Computed values

[CHGNet 0.3.0 (machine-learned potential)] GeO3Zr (Amm2) (remark: without LO-TO splitting): highest Γ-point phonon frequency = 601 cm⁻¹
[LDA+U] CdI2-type vanadous chloride (remark: not the ground state): volume per atom = 20.7 Å3/atom
[PET-OMat-S (machine-learned potential)] GeHf2O8Si (Cmm2): volume per atom = 10.7 Å3/atom
[DFT-LDA] Ti3GaN4 (Pm-3m), on the lattice of ScTi3N4: mean density of states in a window of roughly ±0.2 eV centred on EF = 0.466 states/eV per atom
[DFT (PBE)] MoSSe, sheet, +2.4% uniaxial strain along a shortest lattice vector: lowest q = 0 optical phonon frequency ν_opt (minus sign if imaginary) = 197.2 cm⁻¹
[DFT (PBE)] B1 hafnium(III) nitride, at 3 GPa: mean density of states in a window of roughly ±0.2 eV centred on EF = 0.309 states/eV per atom, average electron speed at the Fermi level = 10.77 10⁵ m/s, direction-averaged ωp = 9.181 eV, orientation-averaged ρλ product = 6.592 10⁻¹⁶ Ω m² [measured: HfN (Fm-3m): plasma energy = 8.09 eV (film, 295 K, Drude-Lorentz fit to published optical spectra)]
[DFT (PBE)] hexagonal gallium monophosphide, [11-20] axis strained uniaxially by -1.2%: lattice parameter a = 3.880 Å, c lattice constant = 6.404 Å, ρ_calc = 4.036 g/cm³, mean distance to the closest neighbouring atom = 2.372 Å, minimum distance from P to its nearest neighbors = 2.372 Å, distance from P to its farthest first-shell neighbor = 2.391 Å [measured: GaP (P63mc): a = 3.842, c = 6.335 Å (nanostructure, synchrotron X-ray diffraction); unstrained GaP (zincblende, F-43m): density = 4.13 g/cm³ (300 K)]
[DFT (PBE)] O6Pb2RuTi (Pmm2), ε_biax = +0.8% in the (001) plane: volume per atom = 12.8 Å3/atom
[PET-OMat-S (machine-learned potential)] rock-salt lutetium(III) nitride, ε_biax = +0.8% in the (001) plane: E_strain = 1.996 meV/atom, average in-plane stress (tensile positive) = 2.922 GPa
[TPSS] Cd3SSeTe (P3m1): calculated smallest direct gap = 0.199 eV
[DFT (PBE)] GeN2OSi (Cm), ε_biax = -0.5% in the (001) plane: E_strain = 0.566 meV/atom, average in-plane stress (tensile positive) = -1.338 GPa
[DFT-LDA] SSe7W4 (Cm): volume per atom = 19.3 Å3/atom
[DFT (PBE)] AlBN2 (Cm): volume per atom = 8.8 Å3/atom
[PET-OMat-S (machine-learned potential)] B2CoMn (P2_1/m): enthalpy of formation = -0.40 eV per atom
[DFT (PBE)] Pb4Sn3Te7 (C2/m), [100] axis strained uniaxially by +2%: volume per atom = 34.9 Å3/atom
[DFT (PBEsol)] GeO6Si2 (C222), [100] axis strained uniaxially by +1.6%: E_strain = 1.286 meV/atom, axial stress under uniaxial loading (tensile positive) = 1.910 GPa
[DFT (PBEsol)] Ta2NbWMo2 (Cmm2), +1% biaxial strain in the (100) plane, other dimensions held: mean density of states in a window of roughly ±0.2 eV centred on EF = 0.684 states/eV per atom, E_strain = 5.663 meV/atom, average in-plane stress (tensile positive) = 5.409 GPa
[revTPSS] Mo2S5Se3Sn2 (Cm) (remark: doubtful: the average over energy may be far from the value at the Fermi level itself, and can even change the other way): mean density of states in a window of roughly ±0.4 eV centred on EF = 0.456 states/eV per atom
[r²SCAN+SOC] delafossite copper(I) gallium oxide (R-3m): calculated smallest direct gap = 2.140 eV [measured: CuGaO2 (Pna21): band gap = 1.47 eV (powder, diffuse reflectance absorption edge)]
[r²SCAN+rVV10] BiNbO6Sr2 (Amm2): orientationally averaged effective hole mass (harmonic average) = 1.289 m_0
[HSE06@PBE] As2K2S6Sn (P-3): calculated smallest direct gap = 2.408 eV
[EAM (force field)] CoFe2Ni4Pt (Pmm2): lowest q = 0 optical phonon frequency ν_opt (minus sign if imaginary) = 112.1 cm⁻¹
[DFT (PBEsol)] As2MgO7Zn (C2/m), C2-type order, 67% pairs of dissimilar atoms (remark: doubtful: the cells may differ in a second way, such as a distortion that only some of them made, so their differences needn't come from the stated change): ΔE relative to the C2 ordered structure (100% unlike pairs) = -1.507 meV/atom
[DFT (PBE)] Gd2O2Se (P-3m1), -3.6% uniaxial strain along [0001]: magnetization M = 2.80 μB per atom